Formula	Space group	Case	Theory	Remark	Volume [Å³/atom]	experimental value
gallium aluminum phosphide Ga2AlP3	#119	-	DFT (PBEsol)	-	20.2	-
gallium aluminum nitride GaAl2N3	#129	external pressure of 10 GPa	PET-OMAD-S (machine-learned potential)	-	8.4	-
NaLiSrSe2	P3m1	-	SCAN+rVV10	-	25.3	-
Fr2MoCuI6	Fm-3m	at 1.5 GPa	DFT (r2SCAN)	not the ground state	36.4	-
Li5KH4At2	#21	-	DFT (r2SCAN)	-	17.6	-
Ga2Al2As3Sb	C2	-2% biaxial strain in the (001) plane	PET-OMAD-S+D3(BJ) (machine-learned potential)	-	22.9	-
Al2Ga3P2Sb3	#160	+1% biaxial strain parallel to (0001)	PET-OMAD-S (machine-learned potential)	-	25.3	-
Cs-K-Au compound Cs3KAu4	#221	-	r2SCAN-L	-	46.6	-
NaIn3P2Te2	P-4m2	-	DFT (PBEsol)	-	30.9	-
yttrium scandium indium nitride YSc2InN4	#123	-	DFT (LDA)	-	12.1	-
Na3Ba2CaP2Bi	#38	-	r2SCAN+D4	-	28.7	-
cubic YOH	#216	-	SevenNet-0 (machine-learned potential)	-	12.5	-
rubidium sodium copper oxide RbNa2CuO2	#107	-	DFT (PBEsol)	-	17.3	-
Si2C	I-4m2	-	SOGGA11	-	12.8	-
lutetium iron antimonide Lu3FeSb	#221	-	DFT (r2SCAN)	-	24.5	-
Cu2Lu2Sr2Se3S3	#8	uniaxial [010] strain of +3%	PET-MAD-S 1.6 (machine-learned potential)	-	22.7	-
CrB-type VB	#63	+2.4% biaxial strain parallel to (100)	DFT (r2SCAN)	-	9.3	unstrained VB (Cmcm): volume = 9.43 Å³/atom (diffraction)
CuNi2AuN	P4/mmm	-	DFT (r2SCAN)	-	11.2	-
trigonal Se	P3121	at 2 GPa	rev-vdW-DF2	-	23.5	Se (P3221) at ambient pressure: volume = 27.10 Å³/atom (diffraction)
GaHBr	#12	-	DFT (r2SCAN)	-	28.7	-
tin telluride SnTe	#166	-0.75% biaxial strain parallel to (0001)	rVV10	-	34.9	unstrained SnTe (Fm-3m): volume = 31.11 Å³/atom (diffraction)
Cd3MgAt8	#121	-	PET-MAD-S 1.6+D3(BJ) (machine-learned potential)	-	42.6	-
AgHfPO5	C2/c	-	DFT (r2SCAN)	-	13.1	-
Lu2Sn	P63/mmc	-	DFT (PBEsol)	-	24.6	-
lithium tantalum oxide Li7TaO6	#146	-2.4% biaxial strain parallel to (0001)	DFT (PBEsol)	-	8.9	-
Hf3TiN4	I4/mmm	-	hybrid DFT (HSE06)	-	11.1	-
La-Pt-Cd compound LaPt2Cd2	#139	-	DFT (PBEsol)	-	21.3	-
Si4Ge3C	P-43m	-	TM	-	17.7	-
V-Ga compound VGa	#11	-	DFT (PBEsol)	-	13.6	-
Y3PS2	P-3m1	-	MS2	-	21.5	-
calcium tin sulfide CaSnS2	#123	-	DFT (r2SCAN)	doubtful: the k-mesh, or the interpolation on it, may be too coarse	23.9	-
ScNi4Cu	F-43m	at 4 GPa	DFT (LDA)	-	11.4	-